Compound & Symmetry & Case & Theory & Result & experiment \\
\hline
Al4As5Ga2P & P3m1, trigonal & - & DFT-PBEsol & cell volume per atom 22.4 Å³ per atom & - \\
SSeV & P3m1, trigonal & biaxial ε_∥ = -2%, (0001) plane & PBE+D3(BJ) & density of electronic states g(E) within roughly 0.4 eV on either side of the Fermi level 0.557 states/eV per atom; spin polarization around the Fermi energy -11.42 %; maximum site-projected spin moment 0.708 Bohr magnetons; strain-induced change in total energy 9.034 meV atom⁻¹; average of the two in-plane principal stresses (tension taken as positive) -4.088 GPa & - \\
O2SnZn & P4mm, tetragonal & - & PBE+D3(BJ) & formation enthalpy -1.13 eV atom⁻¹ & - \\
cubic perovskite AlLaO3 & - & - & DFT-r2SCAN & cell volume per atom 10.8 Å³ per atom & volume 11.11 Å³/atom (diffraction) \\